{"compound": "Tl2OsCl3Br3", "space_group": "Fmm2, No. 42", "method": "PBE", "average DOS within approximately ±0.2 eV of the Fermi level [states/eV per atom]": 0.490, "near-EF spin polarization [%]": -99.19, "maximum local spin moment [μ_B]": 1.411}
{"compound": "Hf2Zr2C3N", "space_group": "R3m", "system": "+3% uniaxial strain along [0001], other dimensions held", "method": "MACE-MPA-0 (machine-learned potential)", "energy relative to the unstrained structure [meV per atom]": 16.77, "uniaxial stress (tension positive) [GPa]": 13.60}
{"compound": "cerium hafnium silicide (CeHf3Si4)", "space_group": "Pm, No. 6", "system": "-0.5% axial strain in the [100] direction", "method": "r2SCAN", "remark": "doubtful", "average DOS within approximately ±0.2 eV of the Fermi level [states/eV per atom]": 0.566}
{"compound": "In4AlP5", "space_group": "R3m", "system": "+1.2% biaxial strain in the (10-10) plane", "method": "PET-OMat-S (machine-learned potential)", "energy relative to the unstrained structure [meV per atom]": 2.835, "average of the two in-plane principal stresses (tension taken as positive) [GPa]": 1.461}
{"compound": "Fe4AsPCl2", "space_group": "P4mm, No. 99", "system": "biaxial ε∥ = +2%, (001) plane", "method": "PBE+D3(BJ)", "net magnetic moment μ [μ_B/atom]": 1.13}
{"compound": "copper indium gallium oxide (Cu2InGaO4)", "space_group": "P-3m1, No. 164", "system": "-1.2% axial strain in the [1-100] direction", "method": "PBEsol", "mean transverse strain ε_trans [%]": 0.329}
{"compound": "normal spinel MgGa2O4", "method": "SevenNet-l3i5 (machine-learned potential)", "V/N [A^3/atom]": 10.8}
{"compound": "KPbCl3", "space_group": "Pm-3m", "method": "SevenNet-l3i5 (machine-learned potential)", "lowest zone-center optical phonon frequency (negative if imaginary) [cm-1]": -50.83}
{"compound": "In3B2PSb4", "space_group": "R3m, No. 160", "method": "MACE-MPA-0 (machine-learned potential)", "GH [GPa]": 11.18, "Hill Young's modulus EH [GPa]": 31.06, "C11 [GPa]": 57.87, "C12 [GPa]": 28.79, "C13 [GPa]": 46.71, "C33 [GPa]": 94.93}
{"compound": "barium magnesium selenide (BaMgSe2)", "space_group": "R-3m, No. 166", "system": "6 GPa", "method": "MACE-MPA-0 (machine-learned potential)", "lowest zone-center optical phonon frequency (negative if imaginary) [cm-1]": 112.0}
{"compound": "indium gallium zinc oxide (InGaZnO4)", "space_group": "R3m, No. 160", "system": "-1.2% axial strain in the [0001] direction", "method": "BLYP", "remark": "doubtful", "directionally averaged hole effective mass (harmonic mean) [m_0]": 0.951}
{"compound": "rock-salt EuS", "space_group": "Fm-3m", "system": "-0.8% uniaxial strain along [111]", "method": "PBEsol", "net magnetic moment μ [μ_B/atom]": 3.47, "experiment": "unstrained EuS (fcc, Fm-3m): saturation moment per atom 3.5 μB"}
{"compound": "cubic perovskite BaSnO3", "method": "PBEsol", "ΔE (vs. Imma phase) [meV per atom]": 0.00}
{"compound": "MoPN3", "space_group": "Amm2, No. 38", "method": "MACE-MPA-0 (machine-learned potential)", "V/N [A^3/atom]": 14.1}
{"compound": "lanthanum yttrium tantalum oxide (LaY5Ta2O14)", "space_group": "C2/m, No. 12", "method": "HSE06@PBE", "calculated band gap [eV]": 5.41}
{"compound": "lithium lead titanium hydride (LiPbTiH6)", "space_group": "P4/nmm, No. 129", "method": "PBE", "average DOS within approximately ±0.4 eV of the Fermi level [states/eV per atom]": 0.321, "near-EF spin polarization [%]": 71.76, "maximum local spin moment [μ_B]": 0.454, "energy relative to the ordered F-43m structure [meV per atom]": 24.48}
{"compound": "Li2MnN2", "space_group": "P-3m1", "method": "HSE06", "calculated band gap [eV]": 1.98}
{"compound": "MgZnSiO4", "space_group": "C2/m, No. 12", "system": "-3% axial strain in the [010] direction", "method": "r2SCAN", "V/N [A^3/atom]": 10.4}
{"compound": "In4Te2SeS", "space_group": "P3m1, No. 156", "method": "PET-OMat-S+D3(BJ) (machine-learned potential)", "remark": "without LO-TO splitting", "highest Γ-point phonon frequency [cm-1]": 234}
{"compound": "potassium niobium oxide (KNbO3)", "space_group": "Amm2, No. 38", "system": "+2% axial strain in the [100] direction", "method": "LDA", "V/N [A^3/atom]": 12.6, "experiment": "unstrained KNbO3 (Amm2): volume 12.94 Å³/atom (diffraction)"}
{"compound": "TaAsCl", "system": "sheet, +3.2% uniaxial strain along a shortest lattice vector, other dimensions held", "method": "PBEsol", "remark": "doubtful", "energy relative to the unstrained structure [meV per atom]": 2.678}
{"compound": "intermetallic Cd2GaTaBi4", "space_group": "Pmm2, No. 25", "method": "PET-OMat-S (machine-learned potential)", "lowest zone-center optical phonon frequency (negative if imaginary) [cm-1]": 21.87}
{"compound": "W4S5Se3", "space_group": "Cm", "system": "+0.5% uniaxial strain along [001]", "method": "GFN1-xTB (tight binding)", "electron effective mass m* [m_0]": 0.61}
{"compound": "Cu2ClBr", "space_group": "P3m1", "method": "HSE06", "calculated band gap [eV]": 2.18}